Simulation summary

compound	space group	system	experiment	functional	remark	result
AgAl4	P-6m2	+2% biaxial strain in the (11-20) plane, other dimensions held	-	DFT-PBE	-	density of states within about 0.2 eV of the Fermi level 0.376 states/eV per atom
rock-salt ZrN	Fm-3m	-	volume 11.99 Å³/atom (diffraction)	DFT-r2SCAN	-	volume 12 Å³ per atom
YHfC₂	R3̄m, No. 166	-	-	PET-MAD-S 1.6 (machine-learned potential)	-	elastic constant C44 116.0 GPa; Poisson's ratio (Hill average) 0.206; longitudinal speed of sound in a polycrystal 5.812 km/s; transverse speed of sound in a polycrystal 3.537 km/s; elastic Debye temperature 479.4 K
TiFeH₂	Pmma, No. 51	-	-	MACE-MPA-0 (machine-learned potential)	-	formation energy -0.3 eV per atom
MgNiF₄	Cmmm, No. 65	-	-	PET-OMat-S (machine-learned potential)	-	bulk modulus 100 GPa
GeSi7	P-43m	-0.75% biaxial strain in the (001) plane	-	DFT-PBE	-	calculated band gap 0.3 eV
YScAl₂N₄	P2/m, No. 10	under biaxial strain of -1% in the (001) plane	-	GW (G₀W₀@PBE)	-	calculated smallest direct gap 1.457 eV
BaCaHf₂O₆	Pmm2, No. 25	-	-	DFT-r2SCAN	-	elastic Debye temperature 468.4 K
HfZrN₂	P6̄m2, No. 187	-	-	PBEsol+SOC	-	density of states within about 0.2 eV of the Fermi level 0.270 states/eV per atom
TaMo₃S₅Se₃	P3m1, No. 156	-	-	r2SCAN+rVV10	doubtful	largest spin moment on one atom 0.436 μB
AlSb	F4̄3m, No. 216	under biaxial strain of +2% in the (111) plane	-	DFT-PBEsol	-	lowest optical phonon at the zone centre (negative if imaginary) 299.1 cm⁻¹
ZnIn₂SnO₆	P6̄m2, No. 187	-	-	DFT-PBEsol	-	formation energy -1.5 eV per atom
Mg2SnSiN4	I-4	+1.6% uniaxial strain along [001]	-	DFT (LDA)	-	mean electron effective mass 0.25 electron masses
Mg₂LiIr₃In₂	P4̄m2, No. 115	-	-	DFT-PBEsol	-	formation energy -0.2 eV per atom
Sb₄S₃Se₃	Pm, No. 6	under biaxial strain of +2.4% in the (001) plane	-	PET-OMAD-S+D3(BJ) (machine-learned potential)	-	energy relative to the unstrained cell 7.721 meV/atom; mean in-plane stress, positive in tension 2.109 GPa
Sr2HfNbO6	P4/mmm	-	-	SevenNet-0 (machine-learned potential)	without LO-TO splitting	highest zone-center phonon frequency 679 cm⁻¹